DFT results

Crystal & Space group & System & Functional & Remark & Result & measured \\
\hline
ordered Al$_{0.5}$In$_{0.5}$GaO$_{3}$ & R3 & neutral missing O atom (v$_{\mathrm{O}}$) (site 1 of 2), supercell size: 40 atoms, reference: pure elements & DFT (LDA) & doubtful: it includes the strain energy of another functional's geometry & formation enthalpy 4.5 eV & - \\
Zn$_{3}$Cd$_{2}$MgO$_{6}$ & - & thin film exposing the (10-10) face, film thickness ca. 10 Å, Miller–Bravais indices {11-20} in the hexagonal parent, Cu substitution at the outermost Cd positions & DFT-PBE & - & calculated E$_{gap}$ 0.4 eV & - \\
N-phase sodium niobate (11-20) & - & film thickness 8.1 Å & DFT-PBE & - & calculated smallest valence-to-conduction band gap at the same k-point 2.986 eV & bulk NaNbO3 (Pbcm): smallest direct gap = 4.45 eV (295 K, spectroscopic ellipsometry) \\
nickel monosilicide (NiSi) & Pmmn & (100) surface plane, film thickness 9.0 Å & DFT-PBE & - & WF 4.8 eV & NiSi (Pnma): work function = 4.82 eV \\